CoPt3O6 in Cmmm (at 8 GPa) was studied in DFT (PBEsol) (remark: not the ground state), where its average volume per atom equals 10.6 Å³/atom.

Within rigid-ion Morse (force field), Mg2SiO4 in P-3m1 (uniaxial strain ε = +2.4% along [1-100]) is found to have an average volume per atom of 10.9 Å³/atom. Experimentally, unstrained Mg2SiO4 (Pnma) has a volume of 10.37 Å³/atom (diffraction).